rock-salt PbSe (Fm-3m): calculated and measured properties

Density. Calculations give 8.06 g/cm³ with r2SCAN meta-GGA, 8.16 g/cm³ with vdW-DF3-opt2, 8.52 g/cm³ with HSE06+D3, 8.619 g/cm³ with DFT-LDA, 7.97 g/cm³ with optB88-vdW, 7.908 g/cm³ with DFT (PBE), 8.095 g/cm³ with rev-vdW-DF2, 8.15 g/cm³ with optB86b-vdW, 8.09 g/cm³ with HSE06 hybrid DFT, 8.364 g/cm³ with DFT (PBEsol), 7.775 g/cm³ with rVV10, 8.21 g/cm³ with r2SCAN+rVV10 and 8.39 g/cm³ with HSEsol. In the lab it is 8.1 g/cm³ (clausthalite, cubic, single crystal), 8.269 g/cm³ (clausthalite, X-ray), 8.15 g/cm³ (300 K) and 8.26 g/cm³ (rock salt).

Thermal expansion at 300 K. Calculations give 23.56 10⁻⁶/K with DFT (PBE), 20.4 10⁻⁶/K with r2SCAN+rVV10, quasi-harmonic to first order, 20 10⁻⁶/K with r2SCAN+rVV10, 18.27 10⁻⁶/K with DFT (PBEsol), 16.43 10⁻⁶/K with DFT-LDA and 22.01 10⁻⁶/K with PET-OMAD-S (machine-learned potential). In the lab it is 19.4 10⁻⁶/K (295 K).

LO phonon. Calculations give 146 cm⁻¹ with r2SCAN+D4, 156 cm⁻¹ with r2SCAN0, 137 cm⁻¹ with PBE+D3, 151 cm⁻¹ with PBE0, 131 cm⁻¹ with RPBE, 147 cm⁻¹ with r2SCAN+D3, 148 cm⁻¹ with HSEsol, 150 cm⁻¹ with r2SCANh, 143 cm⁻¹ with B3LYP, 132 cm⁻¹ with revPBE, 128 cm⁻¹ with BLYP, 132 cm⁻¹ with DFT (PBE), 145 cm⁻¹ with r2SCAN meta-GGA and 147 cm⁻¹ with HSE06 hybrid DFT. Experiment gives 133 cm⁻¹ (NaCl type, 300 K) and 135 cm⁻¹ (Raman scattering).

Electron mass. Calculations give 0.17 m_e with r2SCAN+rVV10, 0.121 m_e with DFT (PBEsol), 0.12 m_e with rev-vdW-DF2, 0.069 m_e with HSE06 with spin–orbit coupling, 0.07 m_e with HSE06 with spin-orbit coupling where it matters, over all directions, 0.132 m_e with DFT (PBE), 0.128 m_e with PW91, 0.115 m_e with WC, 0.148 m_e with r2SCAN meta-GGA and 0.141 m_e with SCAN. Measurements give 0.07 m_e (300 K).

Young's modulus. Calculations give 76.2 GPa with PBE0, 76.86 GPa with WC, 76.55 GPa with DFT (PBEsol), 68.7 GPa with DFT (PBE), 57.11 GPa with PET-OMat-S (machine-learned potential), 65.1 GPa with BEEF-vdW, 75.23 GPa with HSE06 hybrid DFT, 75.2 GPa with revPBE+D3, 83.7 GPa with HSE06+D3, 69 GPa with rVV10, 81.74 GPa with DFT-LDA, 74.19 GPa with AM05, 55.59 GPa with SevenNet-l3i5 (machine-learned potential) and 74.42 GPa with r2SCAN meta-GGA. Experiment gives 64.8 GPa.

Electronic dielectric constant. Calculations give 16.8 with r2SCAN+rVV10 with independent particles and HSE06's gap, on the r2SCAN+rVV10 structure, 17.6 with r2SCAN and r2SCAN+rVV10, 17.58 with r2SCAN+rVV10 and r2SCAN, 17.58 with r2SCAN meta-GGA, 21.4 with revPBE+D3, 16.61 with HSE06, on the structure from r2SCAN+rVV10, 15.5 with PBE0, 15.8 with r2SCANh, 20.2 with DFT (PBE), 14.6 with B3LYP, 21.9 with PBE+D3, 18.5 with revPBE, 16.6 with HSE06 hybrid DFT and 17.7 with r2SCAN+rVV10 with independent particles and r2SCAN+rVV10's gap, on the r2SCAN+rVV10 structure. Experiment gives 23, 22.9 (low temperature) and 24 (cubic).

Direct gap. Calculations give 0.72 eV with HSE06 hybrid DFT, 0.56 eV with HSE06@PBE, 0.67 eV with r2SCAN meta-GGA, 4.82 eV with M11, 0.63 eV with HSEsol, 0.59 eV with GW (G0W0 from PBEsol), 0.43 eV with GW (G0W0 from LDA), 0.43 eV with DFT (PBE), 1.48 eV with mTASK, on the r2SCAN+rVV10 structure, 0.26 eV with DFT-LDA, 0.59 eV with GW (G0W0 from PBE), 1.01 eV with mBJ, 0.94 eV with GW (G0W0 from HSE06) and 0.17 eV with DFT (PBEsol). Experiment gives 0.29 eV (smallest direct gap, rocksalt, 300 K, direct).

C44. Calculations give 17.32 GPa with DFT (PBE), 17.91 GPa with DFT-LDA, 17.8 GPa with AM05, 9.78 GPa with PET-OMAD-S (machine-learned potential), 13.1 GPa with SevenNet-l3i5 (machine-learned potential), 17.12 GPa with optB88-vdW, 17.22 GPa with MS2, 17.53 GPa with DFT (PBEsol), 16.37 GPa with PW91, 18.6 GPa with LAK, 18.3 GPa with r2SCAN meta-GGA, 19 GPa with HSE06 hybrid DFT, 16.7 GPa with vdW-DF3-opt2 and 19.1 GPa with PBE0. Measurements give 16 GPa (cubic) and 15.9 GPa (300 K).

Poisson's ratio. Calculations give 0.268 with DFT-LDA, 0.257 with r2SCAN+D4, 0.254 with HSE06 hybrid DFT, 0.265 with optB86b-vdW, 0.257 with PBE0, 0.263 with DFT (PBEsol), 0.27 with WC, 0.26 with r2SCAN meta-GGA, 0.253 with BEEF-vdW, 0.256 with DFT (PBE), 0.259 with HSEsol, 0.259 with PW91, 0.247 with RPBE and 0.304 with SevenNet-0 (machine-learned potential). In the lab it is 0.28.

Mean speed of sound. Calculations give 2.05 km/s with r2SCAN meta-GGA and 2.15 km/s with r2SCAN+rVV10. Experiment gives 1.963 km/s and 1.805 km/s (polycrystal, 295 K, ultrasonic pulse-echo).